Computed values

InGaAlPAs₂ in Cm / DFT (PBEsol) (remark: doubtful) / mean electronic relative permittivity: 11.51 / long-wavelength refractive index (mean over directions): 3.393
Rb₄HgSb₂ in R3̄m / DFT (PBEsol) (remark: doubtful) / mean electronic relative permittivity: 5.529 / long-wavelength refractive index (mean over directions): 2.351
MgPbSe₂ in P3̄m1 / DFT (PBEsol) (remark: doubtful) / mean electronic relative permittivity: 11.73 / mean lattice thermal conductivity at 300 K: 1.701 W/(m K) / lattice thermal conductivity across the c axis at 300 K: 1.642 W/(m K) / lattice thermal conductivity along the c axis at 300 K: 1.818 W/(m K) / mean lattice thermal conductivity at 300 K with a single isotope of each element: 1.712 W/(m K) / long-wavelength refractive index (mean over directions): 3.425
K2SCl4IBr in I4 / DFT (PBEsol) / mean electronic relative permittivity: 4.492 / long-wavelength refractive index (mean over directions): 2.119
Al₃GaS₆ in P1 / DFT (PBEsol) / mean electronic relative permittivity: 5.428 / long-wavelength refractive index (mean over directions): 2.330
GeO2 in I-42d / DFT (PBEsol) / mean electronic relative permittivity: 2.821 / long-wavelength refractive index (mean over directions): 1.680 / birefringence (extraordinary less ordinary index): 0.014; vs observed: GeO2 (P42/mnm): electronic permittivity 4.1 (in the basal plane); GeO2 (amorphous): refractive index 1.616 (at 589 nm); GeO2 (hexagonal, P3121): size of the birefringence 0.04
KBa₂BiO₅ in Immm / r2SCAN+D3(BJ) / mean electronic relative permittivity: 3.925 / long-wavelength refractive index (mean over directions): 1.981
GeSnO₃ in R3̄c / DFT-LDA / mean electronic relative permittivity: 6.601 / long-wavelength refractive index (mean over directions): 2.569 / birefringence (extraordinary less ordinary index): -0.086
RbNaLiH₃ in Imm2 / r2SCAN+D3(BJ) / mean electronic relative permittivity: 2.940 / long-wavelength refractive index (mean over directions): 1.715
LaPbSbO6 in P312, +1% biaxial strain in the (11-20) plane / SOGGA11 / mean electronic relative permittivity: 3.966 / long-wavelength refractive index (mean over directions): 1.991
ScAg3As2O8 in C2/m, +3% uniaxial strain along [010] / DFT (r2SCAN) / mean electronic relative permittivity: 4.070 / long-wavelength refractive index (mean over directions): 2.018
InGaTeS₅ in P1 / DFT (r2SCAN) / mean electronic relative permittivity: 5.638 / long-wavelength refractive index (mean over directions): 2.374
Ba2MgAlBO6 in R3m / DFT (r2SCAN) / mean electronic relative permittivity: 3.382 / long-wavelength refractive index (mean over directions): 1.839
KAg₂VO₄ in I4̄2m, at 2.5 GPa / DFT-LDA (remark: doubtful) / mean electronic relative permittivity: 5.490 / long-wavelength refractive index (mean over directions): 2.343
CsLiZnO₂ in I4̄m2 / r2SCAN+D3(BJ)-ATM / mean electronic relative permittivity: 3.594 / long-wavelength refractive index (mean over directions): 1.896 / birefringence (extraordinary less ordinary index): -0.037
NaRb₂TlF₆ in R3̄ / DFT (PBEsol) / mean electronic relative permittivity: 2.308 / long-wavelength refractive index (mean over directions): 1.519 / birefringence (extraordinary less ordinary index): -0.003
Ga₂SeTe₂ in Imm2, +2% biaxial strain in the (001) plane / DFT (PBEsol) (remark: doubtful) / mean electronic relative permittivity: 10.37 / long-wavelength refractive index (mean over directions): 3.219
RbScTe2 in R-3m / DFT (r2SCAN) / mean electronic relative permittivity: 6.883 / long-wavelength refractive index (mean over directions): 2.624
Cd₂MgHg₂ZnS₆ in Cm / DFT (r2SCAN) (remark: doubtful) / mean electronic relative permittivity: 5.928 / long-wavelength refractive index (mean over directions): 2.435
Sr₂Cu₂MgO₂Se₂ in I4/mmm / DFT (PBEsol) (remark: doubtful) / mean electronic relative permittivity: 6.976 / long-wavelength refractive index (mean over directions): 2.641
monoclinic Cu₂SiS₃ in Cc, +1.5% biaxial strain in the (001) plane / DFT (PBEsol) (remark: doubtful) / mean electronic relative permittivity: 9.281 / long-wavelength refractive index (mean over directions): 3.046
Lu2HfO5 in C2/c / HLE16 / mean electronic relative permittivity: 3.639 / long-wavelength refractive index (mean over directions): 1.908
Sr₂GeSe₄ in P2₁/m, on the lattice of Sr2GeS4 / r2SCAN+D3(BJ) / mean electronic relative permittivity: 5.999 / long-wavelength refractive index (mean over directions): 2.449
CdBeSSe in Pmn2₁, +2.4% biaxial strain in the (001) plane, other dimensions held / r2SCAN+D4 / mean electronic relative permittivity: 5.608 / long-wavelength refractive index (mean over directions): 2.368
CdMgSSe in R3m, -1.5% biaxial strain in the (0001) plane / DFT (PBEsol) (remark: doubtful) / mean electronic relative permittivity: 5.640 / long-wavelength refractive index (mean over directions): 2.375
Ca2LaTaSe6 in R-3 / DFT (r2SCAN) (remark: doubtful) / mean electronic relative permittivity: 8.742 / long-wavelength refractive index (mean over directions): 2.957
BaSrZr2O6 in Imm2 / DFT (PBEsol) / mean electronic relative permittivity: 4.811 / long-wavelength refractive index (mean over directions): 2.193
CaBrF in F4̄3m / DFT-LDA / mean electronic relative permittivity: 3.109 / long-wavelength refractive index (mean over directions): 1.763 / birefringence (extraordinary less ordinary index): 0.000
SrInAlSe₄ in P4/nbm / r2SCAN+D3(BJ)-ATM / mean electronic relative permittivity: 5.537 / long-wavelength refractive index (mean over directions): 2.353 / birefringence (extraordinary less ordinary index): 0.283
Ba2TaNO3 in Cmcm / DFT (PBEsol) (remark: doubtful) / mean electronic relative permittivity: 6.038 / long-wavelength refractive index (mean over directions): 2.457
Cs₃AuC₄N₄ in R3c / r2SCAN+D3(BJ)-ATM / mean electronic relative permittivity: 2.570 / long-wavelength refractive index (mean over directions): 1.603 / birefringence (extraordinary less ordinary index): -0.002
AgMg₂GaTe₄ in I4̄2m / DFT (PBEsol) (remark: doubtful) / mean electronic relative permittivity: 8.016 / mean lattice thermal conductivity at 300 K: 2.649 W/(m K) / lattice thermal conductivity across the c axis at 300 K: 2.735 W/(m K) / lattice thermal conductivity along the c axis at 300 K: 2.475 W/(m K) / mean lattice thermal conductivity at 300 K with a single isotope of each element: 2.679 W/(m K) / long-wavelength refractive index (mean over directions): 2.831